{"formula": "Ti5IrGa2", "sg": "#139", "xc": "MS1", "remark": "doubtful: it includes the strain energy of another functional's geometry", "ΔH_f [eV atom⁻¹]": -0.54}
{"formula": "MgSnFeF6", "sg": "#5", "xc": "HSE12s", "total magnetic moment per atom [μB/atom]": 0.44}
{"formula": "Na3SbCo2O6(010) surface", "sg": "#12", "case": "13.6-Å-thick slab", "xc": "HSE", "ionization potential (IP) [eV]": 4.87}
{"formula": "GdCo3Ga2", "sg": "P6/mmm", "case": "neutral Gd vacancy (6-fold site), 36-atom cell", "xc": "PBEsol+DMFT", "largest long-lived d-shell local moment in the paramagnetic state [μB]": 0.553, "maximum equal-time d-shell moment [μB]": 1.511}
{"formula": "Co2Pd3Ni2", "sg": "R3m", "case": "(11-20) surface, 5.2 Å film", "xc": "r²SCAN", "average DOS within approximately ±0.2 eV of the Fermi level [states/eV per atom]": 0.776, "spin polarization near the Fermi level [%]": -58.27, "max. atomic spin moment m_s [μB]": 2.256}
{"formula": "eulytite (Bi4Si3O12)", "case": "substitutional Be impurity at the Si site, 1 of 6 replaced", "xc": "r²SCAN", "substitution energy [eV]": 6.02}
{"formula": "MnAg3S4(100) surface", "sg": "#121", "case": "5.6-Å-thick slab", "xc": "DFT-LDA", "remark": "doubtful: it includes the strain energy of another functional's geometry", "surface energy γ [J/m²]": 0.63}
{"formula": "IrAsTe", "sg": "#14", "case": "neutral native Ir interstitial, 24 atoms per supercell, pure elements as reference", "xc": "PET-OMat-S (machine-learned potential)", "formation energy E_f [eV]": 2.86}
{"formula": "Pb8Cd2Te3SSe6", "sg": "#6", "xc": "r²SCAN", "remark": "doubtful", "conduction-band effective mass [m₀]": 0.19}
{"formula": "Sc2AsSe(11-20) surface", "sg": "#166", "case": "7.6-Å-thick slab", "xc": "HSE", "electron work function [eV]": 3.40}
{"formula": "Pd2GeO6", "sg": "#12", "case": "freestanding sheet, layer count 1", "xc": "HSE06+D3(BJ)", "conduction band minimum below the vacuum level [eV]": 6.10}
{"formula": "zinc-blende MgTe", "case": "substitutional P impurity at the Te site, 1 of 16 replaced", "experimental value": "undoped MgTe (F-43m): band gap = 3.6 eV", "xc": "r²SCAN", "calculated maximum bandgap in the neighbourhood of the Fermi energy [eV]": 3.039, "calculated E_gap (HOMO-LUMO) [eV]": 0.000}
{"formula": "Zr3TaSi2", "sg": "Fmm2", "case": "(110) surface, 11.3 Å film", "xc": "r²SCAN", "surface energy γ [J/m²]": 2.32}
{"formula": "ordered Sc0.875Al0.125N", "sg": "#10", "case": "neutral N vacancy (site 1 of 4), supercell size: 32 atoms", "xc": "r²SCAN+rVV10", "calculated maximum bandgap in the neighbourhood of the Fermi energy [eV]": 0.367, "calculated E_gap (HOMO-LUMO) [eV]": 0.000}
{"formula": "Hf2Au2In(101) surface", "sg": "#136", "case": "10.2-Å-thick slab", "xc": "r²SCAN", "surface energy γ [J/m²]": 1.56}
{"formula": "Al2BP2As", "sg": "#156", "case": "neutral As vacancy, supercell size: 54 atoms", "xc": "r²SCAN", "M_tot per cell [μB]": 1, "max. atomic spin moment m_s [μB]": 0.183}
{"formula": "Hf2Mn3Ge(10-10) surface", "sg": "#194", "case": "12.8-Å-thick slab", "xc": "GGA-PBEsol", "total magnetic moment per atom [μB/atom]": 0.37}
{"formula": "ZrW4Mo5", "sg": "P4/mmm", "case": "(110) surface, 6.7 Å film", "xc": "r²SCAN", "calculated E_gap [eV]": 0.00}
{"formula": "TiHf2TaSe8", "sg": "C2/m", "xc": "HSE06+D3(BJ)", "average DOS within approximately ±0.4 eV of the Fermi level [states/eV per atom]": 0.272}
{"formula": "Ba6O5F", "sg": "#12", "xc": "r²SCAN", "volume [Å3/atom]": 21.2}
{"formula": "Sb4Te3", "sg": "C2/m", "case": "P substituting for Te (site 2 of 3), 1 in 18", "xc": "HSE06+D3(BJ)", "calculated E_gap (HOMO-LUMO) [eV]": 0.000}
{"formula": "TaSe2", "sg": "#187", "case": "substitutional Y impurity at the Ta site (site 3 of 3), dopant: Y, 25%", "xc": "HSE06+D3(BJ)", "average DOS within approximately ±0.4 eV of the Fermi level [states/eV per atom]": 0.590}
{"formula": "Ti3B4(100) surface", "sg": "#71", "case": "7.6-Å-thick slab", "xc": "GGA-PBEsol", "electron work function [eV]": 4.00}
{"formula": "Pb5CdSe3Te3", "sg": "#1", "case": "neutral Pb vacancy (next to 1 Se and 5 Te), supercell size: 24 atoms", "xc": "HSE", "calculated maximum bandgap in the neighbourhood of the Fermi energy [eV]": 1.149, "calculated E_gap (HOMO-LUMO) [eV]": 0.000}